Calculations on Nb2AlC MAX phase [No. 194] with MS2 yield a shear modulus (isotropic average) of 123 GPa, a Young's modulus of a randomly oriented polycrystal of 302 GPa, an isotropic Poisson's ratio of 0.229, an elastic constant C11 of 330 GPa, an elastic constant C12 of 98.5 GPa and an elastic constant C13 of 125 GPa. Experimentally, it has a shear modulus of 117 GPa, a Young's modulus of 294 GPa (polycrystal) and a Poisson's ratio of 0.21 (polycrystal, ultrasonic speeds of sound).
Calculations on CdCr2Se4 spinel with PBE0 yield a shear modulus (isotropic average) of 29.8 GPa, a Young's modulus of a randomly oriented polycrystal of 78.8 GPa, an isotropic Poisson's ratio of 0.321, an elastic constant C11 of 100 GPa, an elastic constant C12 of 60.2 GPa and an elastic constant C13 of 60.2 GPa.
Calculations on Re2P [No. 62] with rVV10 yield a shear modulus (isotropic average) of 176 GPa, a Young's modulus of a randomly oriented polycrystal of 435 GPa, an isotropic Poisson's ratio of 0.239, an elastic constant C11 of 596 GPa, an elastic constant C12 of 184 GPa and an elastic constant C13 of 172 GPa.
Calculations on hcp CrH with vdW-DF-cx yield a shear modulus (isotropic average) of 168 GPa, a Young's modulus of a randomly oriented polycrystal of 416 GPa, an isotropic Poisson's ratio of 0.238, an elastic constant C11 of 458 GPa, an elastic constant C12 of 179 GPa and an elastic constant C13 of 154 GPa.
With SCAN, we obtain for MgCu2-type LaAl2 a shear modulus (isotropic average) of 46.5 GPa, a Young's modulus of a randomly oriented polycrystal of 114 GPa, an isotropic Poisson's ratio of 0.228, an elastic constant C11 of 146 GPa, an elastic constant C12 of 31.8 GPa and an elastic constant C13 of 31.8 GPa. When it is measured, the C11 is 144 GPa.
Calculations on bcc Ta with BEEF-vdW yield a shear modulus (isotropic average) of 64.4 GPa, a Young's modulus of a randomly oriented polycrystal of 174 GPa, an isotropic Poisson's ratio of 0.353, an elastic constant C11 of 259 GPa, an elastic constant C12 of 166 GPa and an elastic constant C13 of 166 GPa. Experiment gives Ta (Im-3m) a shear modulus of 70 GPa, a Young's modulus of 189 GPa (bcc), a Poisson's ratio of 0.3386 (298 K, quasi-isotropic), a C11 of 260.9 GPa (single crystal, 298 K) and a C12 of 160.9 GPa (bcc, 298 K).
Calculations on perovskite SmScO3 with LDA yield a shear modulus (isotropic average) of 91.2 GPa, a Young's modulus of a randomly oriented polycrystal of 236 GPa, an isotropic Poisson's ratio of 0.294, an elastic constant C11 of 328 GPa, an elastic constant C12 of 132 GPa and an elastic constant C13 of 149 GPa.
Calculations on corundum-type V2O3 [R-3c] with revPBE+D3 yield a shear modulus (isotropic average) of 98.7 GPa, a Young's modulus of a randomly oriented polycrystal of 256 GPa, an isotropic Poisson's ratio of 0.299, an elastic constant C11 of 303 GPa, an elastic constant C12 of 132 GPa and an elastic constant C13 of 177 GPa. Measurements on V2O3 (R-3c) find a shear modulus of 81.2 GPa (α-Al2O3 type (trigonal), single crystal, 298 K, Hill average, ultrasonic pulse), a Poisson's ratio of 0.294 (α-Al2O3 type (trigonal), single crystal, 298 K, Hill average, ultrasonic pulse), a C11 of 265 GPa (high-temperature metallic phase, 298 K), a C12 of 71 GPa (trigonal, single crystal, 293 K, ultrasonic) and a C13 of 150 GPa (high-temperature metallic phase, 273 K).
Calculations on EuO [Fm-3m] with r²SCAN yield a shear modulus (isotropic average) of 65.6 GPa, a Young's modulus of a randomly oriented polycrystal of 163 GPa, an isotropic Poisson's ratio of 0.242, an elastic constant C11 of 217 GPa, an elastic constant C12 of 48.9 GPa and an elastic constant C13 of 48.9 GPa. In the lab, it shows a C11 of 192 GPa (78 K) and a C12 of 42.5 GPa (single crystal, 78 K, ultrasonic velocities).
Calculations on gadolinium gallium garnet (Gd3Ga5O12) with revPBE yield a shear modulus (isotropic average) of 73.6 GPa, a Young's modulus of a randomly oriented polycrystal of 188 GPa, an isotropic Poisson's ratio of 0.277, an elastic constant C11 of 231 GPa, an elastic constant C12 of 95.7 GPa and an elastic constant C13 of 95.7 GPa. Experimentally, it has a shear modulus of 88.3 GPa (garnet, 298 K, Hill average of single-crystal stiffnesses), a Young's modulus of 225 GPa (garnet, single crystal), a Poisson's ratio of 0.281 (garnet, single crystal, 298 K, Hill average of single-crystal constants, adiabatic, ultrasonic pulse), a C11 of 287.03 GPa (garnet, single crystal, 293 K) and a C12 of 114.9 GPa (garnet, single crystal, 293 K, sample labelled [110]).
Calculations on cubic ZrN with r2SCAN+rVV10 yield a shear modulus (isotropic average) of 159 GPa, a Young's modulus of a randomly oriented polycrystal of 399 GPa, an isotropic Poisson's ratio of 0.253, an elastic constant C11 of 571 GPa, an elastic constant C12 of 118 GPa and an elastic constant C13 of 118 GPa. Measurements on it find a shear modulus of 157 GPa (cubic rocksalt), a Young's modulus of 510 GPa (fcc), a Poisson's ratio of 0.25, a C11 of 471 GPa (rock salt) and a C12 of 88 GPa (rock salt).
With r2SCAN+D4, we obtain for Ti2CS [P63/mmc] a shear modulus (isotropic average) of 144 GPa, a Young's modulus of a randomly oriented polycrystal of 346 GPa, an isotropic Poisson's ratio of 0.200, an elastic constant C11 of 358 GPa, an elastic constant C12 of 103 GPa and an elastic constant C13 of 106 GPa. When it is measured, the shear modulus is 125 GPa (211 MAX phase), the Young's modulus is 290 GPa (211 MAX phase) and the Poisson's ratio is 0.16 (ultrasonic pulse-echo sound velocities).
With r2SCAN+D3, we obtain for cubic Y2O3 a shear modulus (isotropic average) of 66.3 GPa, a Young's modulus of a randomly oriented polycrystal of 174 GPa, an isotropic Poisson's ratio of 0.309, an elastic constant C11 of 225 GPa, an elastic constant C12 of 115 GPa and an elastic constant C13 of 115 GPa. In the lab, it shows a shear modulus of 66.3 GPa (cubic), a Young's modulus of 170 GPa (ceramic), a Poisson's ratio of 0.298 (293 K), a C11 of 233 GPa (cubic, single crystal, 298 K) and a C12 of 101 GPa (cubic, single crystal, 298 K).
With r2SCAN+D4, we obtain for Sr(NO3)2 [No. 205] a shear modulus (isotropic average) of 14.7 GPa, a Young's modulus of a randomly oriented polycrystal of 39.1 GPa, an isotropic Poisson's ratio of 0.333, an elastic constant C11 of 50.9 GPa, an elastic constant C12 of 33.3 GPa and an elastic constant C13 of 33.3 GPa. Measurements on Sr(NO3)2 (Pa-3) find a shear modulus of 13.8 GPa (298 K, Hill average of single-crystal elastic constants), a Young's modulus of 36 GPa (298 K, Hill average of single-crystal elastic constants), a Poisson's ratio of 0.302 (298 K, Hill average of single-crystal elastic constants), a C11 of 42.55 GPa (293 K, ultrasonic) and a C12 of 29.21 GPa (cubic, single crystal, 293 K).
With r2SCAN+D4, we obtain for zinc blende ZnTe a shear modulus (isotropic average) of 25.5 GPa, a Young's modulus of a randomly oriented polycrystal of 65.5 GPa, an isotropic Poisson's ratio of 0.287, an elastic constant C11 of 73.2 GPa, an elastic constant C12 of 40.5 GPa and an elastic constant C13 of 40.5 GPa. When it is measured, the shear modulus is 23.5 GPa, the Young's modulus is 61.1 GPa, the Poisson's ratio is 0.3 (isotropic average of measured elastic constants), the C11 is 71.5 GPa (cubic, single crystal, 298 K) and the C12 is 40.7 GPa (300 K).
With rVV10, we obtain for tetragonal zircon BiVO4 [No. 141] a shear modulus (isotropic average) of 34.0 GPa, a Young's modulus of a randomly oriented polycrystal of 92.9 GPa, an isotropic Poisson's ratio of 0.366, an elastic constant C11 of 197 GPa, an elastic constant C12 of 41.4 GPa and an elastic constant C13 of 83.5 GPa.
Calculations on tetragonal ZnF2 with BEEF-vdW yield a shear modulus (isotropic average) of 32.8 GPa, a Young's modulus of a randomly oriented polycrystal of 87.6 GPa, an isotropic Poisson's ratio of 0.335, an elastic constant C11 of 104 GPa, an elastic constant C12 of 72.9 GPa and an elastic constant C13 of 74.5 GPa. Measurements on ZnF2 (P42/mnm) find a shear modulus of 39.4 GPa, a Poisson's ratio of 0.341 (rutile, 298 K, Hill average of single-crystal constants, ultrasonic pulse), a C11 of 125.5 GPa, a C12 of 91.8 GPa and a C13 of 83 GPa.
With AM05, we obtain for B2 CsCl a shear modulus (isotropic average) of 7.86 GPa, a Young's modulus of a randomly oriented polycrystal of 19.9 GPa, an isotropic Poisson's ratio of 0.267, an elastic constant C11 of 32.7 GPa, an elastic constant C12 of 5.0 GPa and an elastic constant C13 of 5.0 GPa. Experimentally, it has a shear modulus of 10 GPa, a Young's modulus of 25 GPa (cubic, polycrystal, 293 K), a Poisson's ratio of 0.27, a C11 of 36.44 GPa (single crystal, 298 K) and a C12 of 9.2 GPa (cesium chloride).
Calculations on B4 ZnO with vdW-DF-cx yield a shear modulus (isotropic average) of 38.8 GPa, a Young's modulus of a randomly oriented polycrystal of 107 GPa, an isotropic Poisson's ratio of 0.374, an elastic constant C11 of 196 GPa, an elastic constant C12 of 121 GPa and an elastic constant C13 of 106 GPa. Experimentally, it has a shear modulus of 44.2 GPa (zincite, polycrystal, 298 K, 99% dense, ultrasonic interferometry), a Young's modulus of 122 GPa (hexagonal, 293 K, polycrystal average from single-crystal data), a Poisson's ratio of 0.358 (hexagonal, 293 K, polycrystal average from single-crystal data), a C11 of 209.7 GPa (single crystal), a C12 of 121.1 GPa (single crystal, 300 K) and a C13 of 105.1 GPa (single crystal, 300 K).
With SCAN, we obtain for Be2C [Fm-3m] a shear modulus (isotropic average) of 247 GPa, a Young's modulus of a randomly oriented polycrystal of 533 GPa, an isotropic Poisson's ratio of 0.0783, an elastic constant C11 of 612 GPa, an elastic constant C12 of 10.2 GPa and an elastic constant C13 of 10.2 GPa. Experiment gives Be2C (Fm-3m) a Young's modulus of 310 GPa (fibre, tensile modulus) and a Poisson's ratio of 0.1.
Calculations on tetragonal AgGaS2 with optB88-vdW yield a shear modulus (isotropic average) of 18.0 GPa, a Young's modulus of a randomly oriented polycrystal of 49.4 GPa, an isotropic Poisson's ratio of 0.369, an elastic constant C11 of 82.8 GPa, an elastic constant C12 of 56.2 GPa and an elastic constant C13 of 54.7 GPa. In the lab, AgGaS2 (I-42d) shows a shear modulus of 19 GPa, a Young's modulus of 52 GPa, a Poisson's ratio of 0.37, a C11 of 86.5 GPa (chalcopyrite), a C12 of 58.4 GPa (tetragonal, single crystal, 298 K) and a C13 of 59.2 GPa (tetragonal, single crystal, 298 K).
Calculations on Lu [P63/mmc] with LDA yield a shear modulus (isotropic average) of 37.8 GPa, a Young's modulus of a randomly oriented polycrystal of 92.5 GPa, an isotropic Poisson's ratio of 0.222, an elastic constant C11 of 106 GPa, an elastic constant C12 of 29.9 GPa and an elastic constant C13 of 29.0 GPa. In experiments on it, the shear modulus is 27.2 GPa (hcp), the Young's modulus is 68.4 GPa (hcp, 300 K), the Poisson's ratio is 0.265, the C11 is 88.06 GPa (hcp, single crystal, 198 K), the C12 is 32 GPa (hcp, single crystal, 300 K) and the C13 is 28 GPa (single crystal).
Calculations on Li2GeO3 [No. 36] with vdW-DF-cx yield a shear modulus (isotropic average) of 40.6 GPa, a Young's modulus of a randomly oriented polycrystal of 102 GPa, an isotropic Poisson's ratio of 0.260, an elastic constant C11 of 127 GPa, an elastic constant C12 of 46.6 GPa and an elastic constant C13 of 47.4 GPa.
With rVV10, we obtain for Ba4Ru3O10 [Cmce] a shear modulus (isotropic average) of 44.3 GPa, a Young's modulus of a randomly oriented polycrystal of 116 GPa, an isotropic Poisson's ratio of 0.315, an elastic constant C11 of 172 GPa, an elastic constant C12 of 73.5 GPa and an elastic constant C13 of 67.4 GPa.